Computed values

crystal  symmetry  system  experiment  functional  remark  result
Cu2MgGeSSe3  Cm  at 2 GPa  -  DFT-HSE06  -  cell volume per atom 21.4 Å³ per atom
Ga4Si  I4/m  -  -  HISS  without LO-TO splitting  highest Γ-point phonon frequency 172 1/cm
Au3Zn  P4/mmm  -  -  DFT-PBEsol  -  product of resistivity and electron mean free path, averaged over directions 8.680 10⁻¹⁶ Ω m²; ρλ perpendicular to the c-axis 8.479 10⁻¹⁶ Ω m²; ρ0λ along c 9.112 10⁻¹⁶ Ω m²; νH 0.433; polycrystalline P-wave velocity 3.352 km s⁻¹; transverse elastic wave velocity in the polycrystal 1.155 km s⁻¹
LaOs2Al2B  P4/mmm  -  -  vdW-DF  -  cell volume per atom 17.6 Å³ per atom
HfTi4MoN6  P4/mmm  -  -  PET-OMAD-S (machine-learned potential)  -  G_VRH 122.2 GPa; VRH Young's modulus 317.3 GPa; elastic stiffness coefficient c11 428.2 GPa; elastic stiffness coefficient c12 239.5 GPa; elastic stiffness coefficient c13 114.5 GPa; elastic stiffness coefficient c33 568.3 GPa
plattnerite (PbO2)  -  uniaxial [100] strain of +0.75%  unstrained PbO2 (P42/mnm): volume 13.88 Å³/atom (diffraction)  SOGGA  -  cell volume per atom 14.1 Å³ per atom
B2 NiAl  Pm-3m  uniaxial [110] strain of -2%  -  EAM (force field)  without LO-TO splitting  highest Γ-point phonon frequency 333 1/cm
Y2La2ON3  Pm  -  -  DFT-PBEsol  -  near-Fermi-level density of states (DOS, window half-width ≈ 0.2 eV) 0.184 states/eV per atom; G_VRH 90.64 GPa; VRH Young's modulus 226.4 GPa; νH 0.249; polycrystalline P-wave velocity 6.332 km s⁻¹; transverse elastic wave velocity in the polycrystal 3.660 km s⁻¹
LaCoAs  I41md  -  -  DFT-HSE06  -  G_VRH 57.02 GPa; VRH Young's modulus 140.1 GPa; elastic stiffness coefficient c11 153.7 GPa; elastic stiffness coefficient c12 47.41 GPa; elastic stiffness coefficient c13 46.25 GPa; elastic stiffness coefficient c33 189.9 GPa
K6OTe2  P-3m1  -  -  PET-OMat-S (machine-learned potential)  -  B0 16 GPa
ordered Mg0.2Cd0.8Se  I-4m2  -  -  DFT-PBEsol  -  hole effective mass mh* harmonically averaged over directions 0.223 mₑ; G_VRH 15.30 GPa; VRH Young's modulus 41.72 GPa; elastic stiffness coefficient c11 76.72 GPa; elastic stiffness coefficient c12 31.96 GPa
NbNiGe  I4/mmm  -  -  DFT-r2SCAN  -  cell volume per atom 14.3 Å³ per atom